Simulation summary

PBEsol gives TaNbN2 (space group P4/mmm) a cell volume per atom of 10.5 Å^3/atom.
When unstrained Y2AlSi2 (Immm) is measured, the volume is 20.17 Å³/atom (diffraction). PET-OMat-S (machine-learned potential) predicts that Y2AlSi2 (space group Immm) (under biaxial strain of +0.75% in the (001) plane) has a cell volume per atom of 20.7 Å^3/atom.
PBEsol gives Heusler AuCuZn2 (space group Fm-3m) an electronic density of states near the Fermi level (within about 0.2 eV) of 0.247 states/eV per atom and a Fermi-surface average of v_F of 13.53 10⁵ m/s.
Experimentally, GaN (P63mc) has a band gap of 3.5 eV (hexagonal, 0 K). HSE06+D3(BJ) predicts that wurtzite GaN (space group P63mc) has a calculated band-gap energy of 2.98 eV.
PET-OMat-S (machine-learned potential) predicts that Cu2SeTe (space group P-6m2) has a polycrystalline shear modulus in the Voigt-Reuss-Hill approximation of 9.46 GPa, a VRH-averaged elastic modulus E of 27.29 GPa, a Hill-averaged Poisson ratio of 0.443, a longitudinal wave velocity of the polycrystalline aggregate of 3.548 km s⁻¹, a transverse elastic wave velocity in the polycrystal of 1.138 km s⁻¹ and a θ_D from the mean sound velocity of 144.7 K.
PBEsol gives ScRh6C2Se2 (space group Pm) a cell volume per atom of 14.0 Å^3/atom.
PET-OMat-S (machine-learned potential) gives Sc3AlSi (space group Pm-3m) a lowest zone-center optical phonon frequency (negative if imaginary) of 57.93 1/cm.
PBEsol gives BiAlO3 (space group R3m) (under biaxial strain of +0.5% in the (0001) plane) a cell volume per atom of 11.2 Å^3/atom.